DFT results

formula  symmetry  case  theory  average volume per atom [Å³/atom]  observed
Ti7NbN8  C2/m  +2% uniaxial strain along [100]  DFT-PBEsol  9.5  -
wurtzite AlN  P6<sub>3</sub>mc  +3% [11-20] uniaxial strain  DFT-PBEsol  10.6  unstrained AlN (P63mc): volume 10.43 Å³/atom (diffraction)
wurtzite CdTe  P63mc  -  PBE+D3  35.0  CdTe (F-43m): volume 34.01 Å³/atom (diffraction)
Sn<sub>2</sub>Cu  Fm-3m  -  DFT-PBE  23.1  -
Sr<sub>2</sub>TiSnO<sub>6</sub>  I4/m  -2.4% (001) biaxial strain  DFT-PBE  12.6  -
In<sub>2</sub>GaAlP<sub>4</sub>  R3m  -  DFT-PBEsol  22.8  -
rock-salt LuS  Fm-3m  -  DFT-PBEsol  18.7  volume 19.21 Å³/atom (diffraction)
Al<sub>6</sub>P<sub>2</sub>As<sub>3</sub>Sb  Cm  +0.8% [001] uniaxial strain  DFT-PBE  23.7  -